Calculated properties

| formula | space group | case | method | remark | result | experiment |
|---|---|---|---|---|---|---|
| TaMoN | P4/nmm | Fe substituting for Mo, 1 in 8 | MACE-MPA-0 (machine-learned potential) | - | substitution energy 0.85 eV | - |
| ZrFe<sub>4</sub>Si<sub>2</sub>(001) surface | P4<sub>2</sub>/mnm | 5.5 Å film | DFT (r2SCAN) | - | magnetization M 1.49 μB per atom | - |
| ZrMoSeTe<sub>3</sub> | P3m1 | neutral Mo vacancy, 24-atom cell | optB86b-vdW | - | density of states N(E) averaged over approximately E<sub>F</sub> ± 0.4 eV 0.666 states/eV per atom | - |
| TiTaPt<sub>2</sub>Al<sub>4</sub> | Pmm2 | neutral Pt vacancy (next to 6 Al, 2 Pt, 2 Ta and 2 Ti), 32-atom cell, from the pure elements | hybrid DFT (HSE06) | doubtful: it includes the strain energy of another functional's geometry | formation energy E<sub>f</sub> 3.13 eV | - |
| Mg5Zn3O8 | R-3m | Cu substituting for Mg (site 2 of 3), 6.67% Cu | hybrid DFT (HSE06) | - | total magnetic moment per cell 1 μ_B; largest local spin magnetic moment μ<sub>spin</sub> 0.769 μ_B | - |
| WTiO<sub>4</sub> | P2<sub>1</sub> | - | r2SCAN-L | doubtful: the gap is so narrow that the bands may be crossed or inverted | theoretical smallest direct gap 0.152 eV | - |
| Pb2SnS2Te | P-3m1 | - | SCAN+rVV10 | - | theoretical smallest direct gap 0.357 eV | - |
| GaAl<sub>4</sub>P<sub>4</sub>As(010) surface | Cm | 3.9 Å film | WC | - | theoretical smallest direct gap 2.272 eV | - |
| La<sub>2</sub>Pd<sub>2</sub>Au<sub>3</sub>(001) surface | C2/m | 13.4 Å film | DFT (r2SCAN) | - | γ<sub>surf</sub> 1.15 J/m² | - |
| SrMgAgSn<sub>2</sub>(100) surface | I-4m2 | 13.8 Å film | hybrid DFT (HSE06) | - | theoretical band-gap energy 0.00 eV | - |
| Hf3TaRu4 | P4/mmm | neutral Ta vacancy, 32-atom cell, from the pure elements | DFT (r2SCAN) | doubtful | formation energy E<sub>f</sub> 1.75 eV | - |
| Pt<sub>3</sub>Ni | - | thin (100)-oriented layer, about 8 Å thick | HISS | - | density of states N(E) averaged over approximately E<sub>F</sub> ± 0.2 eV 0.348 states/eV per atom; spin polarization ratio near the Fermi energy -21.85 %; largest local spin magnetic moment μ<sub>spin</sub> 1.571 μ_B | - |
| WMo5Al2 | P-4m2 | Mn substituting for W, 1 in 4 | DFT (PBEsol) | - | substitution energy 0.31 eV | - |
| MoPd4 | R-3m | (10-11) surface, 4.7 Å film | DFT (r2SCAN) | - | γ<sub>surf</sub> 1.85 J/m² | - |
| Ti<sub>2</sub>VMoC<sub>4</sub>(11-20) surface | R3m | 6.0 Å film | HSE12s | - | theoretical band-gap energy 0.00 eV | - |
| AgAlO<sub>2</sub> | I-42d | - | GW (G₀W₀@r2SCAN) | - | theoretical band-gap energy 2.44 eV | AgAlO2 (Pna21): optical gap 2.8 eV (give or take 0.1, at an unstated temperature, by diffuse reflectance, on a powder) |
| NbPt3Ni8 | P3m1 | neutral Ni vacancy (site 1 of 4), 36-atom cell, from the pure elements | BEEF-vdW | doubtful: it includes the strain energy of another functional's geometry | formation energy E<sub>f</sub> 0.70 eV | - |
| Sc<sub>6</sub>As<sub>2</sub>Se<sub>3</sub>S | C2 | - | r2SCAN+rVV10 | - | theoretical band-gap energy 0.00 eV | - |
| Ti<sub>2</sub>TaSi<sub>5</sub>Ge | P1 | - | r2SCAN+D3(BJ) | - | heat of formation -0.54 eV per atom | - |
| V<sub>4</sub>GaC<sub>3</sub> | P6<sub>3</sub>/mmc | substitutional S impurity at the C site (site 1 of 2), 16.7% S | HSE12s | - | density of states N(E) averaged over approximately E<sub>F</sub> ± 0.4 eV 0.416 states/eV per atom | - |
| Y<sub>4</sub>C<sub>2</sub>Te | P2<sub>1</sub>/m | substitutional Se impurity at the Te site, 1 in 4 | DFT (PBEsol) | - | substitution energy -0.76 eV | - |
| AgTl2AsSe4 | P1 | neutral H interstitial, 32-atom cell, from the pure elements | optB88-vdW | doubtful: it includes the strain energy of another functional's geometry | formation energy E<sub>f</sub> 1.10 eV | - |
| InGaSSe(100) surface | Pmn2<sub>1</sub> | 9.7 Å film | DFT-LDA | doubtful: it includes the strain energy of another functional's geometry | γ<sub>surf</sub> 0.66 J/m² | - |
| FrNaH<sub>2</sub>(100) surface | P4/nmm | 9.0 Å film | r2SCAN+SOC | - | CBM depth below vacuum 0.69 eV | - |